DFT results

## TaWS$_{4}$ in P$\bar{6}$m2
r2SCAN+D3(BJ) results
average DOS within approximately ±0.2 eV of the Fermi level: 0.379 states/eV per atom

## MgZnZr6O2 in Fm-3m
BEEF-vdW results
cell volume per atom: 18.1 Å³/atom

## Ga$_{2}$AlAs$_{3}$ in P3m1, (0001) in-plane biaxial strain of +2.4%
r2SCAN results
remark: without LO-TO splitting
highest optical phonon frequency at Γ: 373 cm^-1

## Ca2PtSe in P4/mmm
PBEsol results
cell volume per atom: 24.5 Å³/atom

## PdCu$_{2}$ in C2/m, 4 GPa
HSE06 results
average DOS within approximately ±0.2 eV of the Fermi level: 0.208 states/eV per atom

## CrCo$_{5}$ in Cmmm
PET-OMat-S (machine-learned potential) results
ΔH$_{f}$: 0.05 eV atom⁻¹

## NbZn$_{2}$Ga in P4/mmm
PET-OMat-S (machine-learned potential) results
cell volume per atom: 15.5 Å³/atom

## TiSi$_{3}$C$_{4}$ in P$\bar{4}$m2, 4 GPa
HSE06 results
theoretical direct gap E$_{g}$,dir: 2.235 eV

## CsScCdBr$_{6}$ in P312
HSE06 results
lattice constant a: 7.105 Å
length of lattice vector c: 8.165 Å
calculated density: 3.580 g/cm³
average distance from each atom to its closest neighbor: 2.789 Å

## Ga$_{5}$AlSb$_{4}$As$_{2}$ in P3m1
WC results
ΔH$_{f}$: -0.06 eV atom⁻¹

## BiRhI$_{6}$ in C2, [100] axis strained uniaxially by -0.75%
HSE06+D3(BJ) results
lowest optical-branch frequency at the BZ center (negative for an imaginary mode): 21.38 cm^-1

## spinel MgV$_{2}$O$_{4}$, [001] axis strained uniaxially by +0.8%
r2SCAN+rVV10 results
remark: not the ground state
theoretical VBM–CBM gap: 0.00 eV

## ZrWS$_{3}$Te in P3m1
r2SCAN+rVV10 results
average DOS within approximately ±0.2 eV of the Fermi level: 0.452 states/eV per atom

## Sr$_{6}$SnSiO$_{2}$ in Fm$\bar{3}$m
LDA results
remark: doubtful: it includes the strain energy of another functional's geometry
ΔH$_{mix}$ relative to Sr$_{3}$SnO (Pm$\bar{3}$m) and Sr$_{3}$SiO (Pm$\bar{3}$m): 3.795 meV/atom

## MgCu3B in P63/mmc
PBEsol results
lowest optical-branch frequency at the BZ center (negative for an imaginary mode): -128.8 cm^-1

## Cs$_{2}$SeF$_{4}$Cl$_{2}$ in I4/m
PBEsol results
Debye temperature derived from elastic moduli: 116.7 K

## W$_{2}$MoRu in Fm$\bar{3}$m
mBEEF results
ΔH$_{f}$: 0.15 eV atom⁻¹

## MgBiO$_{3}$ in R$\bar{3}$, (10$\bar{1}$0) in-plane biaxial strain of -2%
PBEsol results
strain energy E$_{s}$: 7.777 meV/atom
mean in-plane stress σ$_{∥}$ (positive = tensile): -4.647 GPa

## LaNi3Zn2 in Cmmm
r2SCAN+rVV10 results
cell volume per atom: 15.0 Å³/atom

## Ba2RuAlO6 in Fm-3m
r2SCAN results
remark: not the ground state
maximum site-projected spin moment: 1.689 μB

## Cd$_{2}$PbZnSe$_{4}$ in I$\bar{4}$2m
PBEsol results
compression modulus: 48 GPa

## Cs$_{2}$SrSnTe$_{4}$ in I$\bar{4}$2m, using the Rb$_{2}$SrSnTe$_{4}$ cell parameters
HSE06 results
lowest optical-branch frequency at the BZ center (negative for an imaginary mode): 42.46 cm^-1

## beta-ZnMoO$_{4}$, (100)-plane biaxial strain: -4.5%, cell clamped out of plane
TASK results
theoretical VBM–CBM gap: 2.73 eV
expt.: unstrained ZnMoO4 (P2/c): band gap = 3.17 eV (powder, diffuse reflectance)

## PoSe$_{2}$ in C2/m
HSE06+D3(BJ) results
compression modulus: 40 GPa